Hf2ZrS5Se (P3m1) was studied in r²SCAN+rVV10, where its calculated largest eigenvalue gap in the neighborhood of the Fermi level equals 0.662 eV and its calculated E_LUMO − E_HOMO equals 0.662 eV.
HfTa2NbC4 (C2/m) was studied in DFT-PBEsol, where its lowest Γ-point phonon frequency excluding acoustic modes (imaginary reported as negative) equals 116.5 cm-1.
Within DFT-PBE, a substitutional selenium impurity at the chlorine site (Se_Cl) in a sheet of CrOCl (dopant: Se, 12.5%) (remark: doubtful) is found to have an IP of 5.5 eV.
Within DFT (r2SCAN), a sheet of MgCl2 is found to have an IP of 7.9 eV.
A neutral Sb-on-Ga antisite in InGaAsSb (P3m1) (36-atom cell, from the pure elements) was studied in DFT-PBEsol (remark: doubtful), where its E_form equals 1.6 eV.
The (100) face of In3Al2As5 (Imm2) (6.3 Å thick film) was studied in DFT (LDA), where its electron affinity (EA) equals 4.9 eV.
Within DFT (r2SCAN), Sc3AlInN5 (Cm) is found to have a mean atomic volume of 11 A^3/atom.
Within DFT-PBEsol, a neutral missing antimony atom (v_Sb) (next to 3 Se and 3 Te) in a sheet of Sb2SeTe2 (supercell size: 35 atoms) (remark: doubtful) is found to have a work function of 5.5 eV.
Within DFT (LDA), the (100) surface of WMoN2 (Imm2) (4.3 Å film) is found to have a DOS within ~0.2 eV of EF of 0.657 states/eV per atom.
A neutral Sb-on-Te antisite in BiSbSe2Te (R3m) (35-atom cell) was studied in r²SCAN+D3(BJ), where its mean outward displacement of first-shell atoms from the defect site equals -0.073 Å and its maximum atomic displacement in the host lattice equals 0.147 Å.
The (001) surface of TiO2(B) (C2/m) (18.8 Å film) was studied in MACE-MPA-0 (machine-learned potential), where its γ_surf equals 0.3 J m-2. Experimentally, TiO2 (rutile, P42/mnm) has a mean surface energy of 2.2 J/m² (surface enthalpy).
Within SevenNet-l3i5 (machine-learned potential), Hf5MnAs4 (C2/m) is found to have a ΘD (elastic) of 258.5 K.
Within DFT-PBEsol, the (11-20) face of BeZn3S3Se (P3m1) (3.7 Å thick film) is found to have a mean nearest-neighbour distance of 2.172 Å, a distance between the top and bottom atomic planes of the slab of 2.533 Å and a closest atom–atom distance of 2.010 Å.
Within DFT-PBE, Zr2GeSiO8 (I-4) is found to have a cell parameter a of 4.844 Å and a unit-cell edge length c of 10.66 Å.
Within MACE-MPA-0 (machine-learned potential), MgCd2Zn3O6 (Pm) is found to have a highest Γ-point phonon frequency of the simulation cell of 523.1 cm-1.
Within DFT-PBE, the (111) face of Co (Fm-3m) (8.1 Å thick film) is found to have a work function of 5.0 eV. In experiments on Co (fcc, Fm-3m), the work function is 5 eV.
Within HSE06@PBE, the (10-10) surface of KAlMo2O8 (P-3m1) (4.9 Å film) is found to have a calculated E_gap of 2.0 eV.
Within PBE+D3(BJ), TiS2 (P63/mmc) is found to have a calculated E_gap of 0.0 eV. In the lab, TiS2 (CdI2 type, P-3m1) shows a band gap of 0.3 eV (single crystal).
Within DFT-PBEsol, a substitutional titanium impurity at the scandium site (Ti_Sc) in ScAlO3 (R32) (1 of 8 replaced) is found to have a ΔE_sub of 1.8 eV.
Within rigid-ion Morse (force field), rocksalt CaO (Fm-3m) is found to have a mean atomic volume of 14 A^3/atom. As measured, CaO (Fm-3m) has a volume of 13.91 Å³/atom (diffraction).
Within BLYP, a substitutional copper impurity at the iron site (Cu_Fe) in LiFeP (P4/nmm) (1 of 8 replaced) is found to have a DOS within ~0.4 eV of EF of 0.398 states/eV per atom.
Sb2Te3 (Immm) was studied in DFT-PBEsol, where its cell parameter a equals 4.303 Å, its b lattice parameter equals 6.238 Å, its unit-cell edge length c equals 22.79 Å, its density equals 6.799 g cm⁻³, its mean nearest-neighbour distance equals 3.068 Å and its closest atom–atom distance equals 3.026 Å. When Sb2Te3 (rhombohedral, R-3m) is measured, the density is 6.5 g/cm³.
Se substituting for I in CsCl-type RbI (Pm-3m) (1 in 16) was studied in DFT-PBEsol, where its total spin moment per cell equals 1 μ_B and its max. atomic spin moment ms equals 0.758 μ_B.
Within DFT-PBE, a neutral missing titanium atom (v_Ti) in BaTiO3 (Pm) (relative to the pure elements, supercell of 30 atoms) is found to have an E_form of 13.8 eV.
Within DFT (r2SCAN), the (010) face of BaN2 (C2/c) (4.4 Å thick film) is found to have a work function of 1.5 eV.
Within DFT-PBE, the (100) surface of TaNbO5 (Pmn21) (5.8 Å film) is found to have an electron affinity (EA) of 3.9 eV.
Hf2Zr2Si4SeS3 (I4mm) was studied in PET-OMAD-S (machine-learned potential), where its mean atomic volume equals 17 A^3/atom.
O'3-NaNiO2 (C2/m) was studied in DFT-PBE, where its DOS within ~0.4 eV of EF equals 0.260 states/eV per atom, its spin polarization ratio near the Fermi energy equals 66.08 % and its max. atomic spin moment ms equals 0.724 μ_B. Experiment gives it an ordered moment of 1 μB (monoclinic Jahn-Teller distorted layered structure, powder, for Ni, neutron diffraction).
rocksalt YSb was studied in DFT-PBE, where its Hill-averaged shear modulus GH equals 36.11 GPa, its VRH-averaged elastic modulus E equals 90.32 GPa, its elastic tensor component C11 equals 145.5 GPa, its elastic tensor component C12 equals 17.79 GPa, its elastic tensor component C44 equals 24.18 GPa and its νH equals 0.251.
The (100) face of MnVO4 (Cmmm) (12.6 Å thick film) was studied in rev-vdW-DF2 (remark: doubtful: it includes the strain energy of another functional's geometry), where its γ_surf equals 0.9 J m-2.
Within SCAN, a substitutional arsenic impurity at the selenium site (As_Se) in PdSe2 (Pa-3) (1 of 16 replaced) is found to have a DOS within ~0.4 eV of EF of 0.523 states/eV per atom.
The (11-20) face of Zn5S3Se2 (R3m) (3.9 Å thick film) was studied in DFT-PBE, where its calculated E_gap equals 2.8 eV.